Q: What does DFT (r2SCAN) give for Cs₂TlAsI₆ (space group Fm3̄m)?
A: The r2SCAN high-frequency relative permittivity is 7.90.

Task: estimate the AFQMC on cohesion (against r2SCAN) result for CsCuH2 (space group C2/c).
Answer: AFQMC correction to the cohesive energy -0.07 eV/atom

Task: estimate the r2SCAN+rVV10 result for fluorite-type SrCl2 (space group Fm-3m).
Answer: ρ_calc 3.14 g/cm^3, energy above the convex hull of competing phases 9 meV/atom and cohesive energy (E_coh) 4.45 eV/atom
In the lab, SrCl2 (Fm-3m) shows a density of 3.052 g/cm³ (cubic, 298 K) and a cohesive energy of 302.7 kcal/mol (298 K).

Task: estimate the r2SCAN+rVV10 result for Mg₂NiH₄ (space group I4̄2m).
Answer: ρ_calc 2.71 g/cm^3, energy above the convex hull of competing phases 42 meV/atom and cohesive energy (E_coh) 2.81 eV/atom
Experimentally, Mg2NiH4 (C2/c) has a density of 2.685 g/cm³.

Task: estimate the DFT (r2SCAN) result for PuMgNi4 (space group F-43m).
Answer: cell volume per atom 14.0 Å^3/atom

Q: What does DFT (r2SCAN) give for Li5Cu3Re8O32 (space group P2)?
A: The formation energy is -1.76 eV/atom.

Q: What does DFT (r2SCAN) give for hexagonal Tb(OH)₃ (remark: 4f moments left out)?
A: The magnetic moment per atom is 0.00 μ_B/atom.
In the lab, it shows a net moment of 1.29 μB/atom (along c, by magnetisation measurements, on a single crystal).

Q: What does DFT (r2SCAN) give for NiIrP (space group P4/nmm)?
A: The magnetic moment per atom is 0.00 μ_B/atom.

Q: What does HSEsol give for MgPo (space group F-43m)?
A: The calculated minimum vertical gap between the valence and conduction bands is 1.82 eV and the ρ_calc is 5.36 g/cm^3.
When MgPo (NiAs type, P63/mmc) is measured, the density is 6.7 g/cm³ (calculated from lattice parameters).

Task: estimate the hybrid DFT (HSE06) result for Sr2Sb2O3Se2 (space group C2).
Answer: calculated minimum vertical gap between the valence and conduction bands 2.10 eV

Task: estimate the DFT (r2SCAN) result for ZnWO₃(TeO₃) (space group P3).
Answer: formation energy -1.70 eV/atom

Task: estimate the r2SCAN+rVV10 result for LiMn₄Sb₃ (space group I4̄m2).
Answer: formation energy -0.21 eV/atom

Task: estimate the DFT (r2SCAN) result for GdZnAl (space group P6₃/mmc).
Answer: bulk modulus K 73 GPa

Task: estimate the DFT (r2SCAN) result for Ir2B3 (space group R-3m).
Answer: cell volume per atom 10.2 Å^3/atom

Task: estimate the r2SCAN+D4 result for Sb₂Te₂Se (space group R3m).
Answer: calculated E_gap 0.52 eV
In the lab, Sb2Te2Se (alloy, R-3m) shows a band gap of 0.42 eV (98 K, FTIR).

Q: What does DFT-PBE give for VFe2 (space group I4/mmm)?
A: The cell volume per atom is 12.0 Å^3/atom.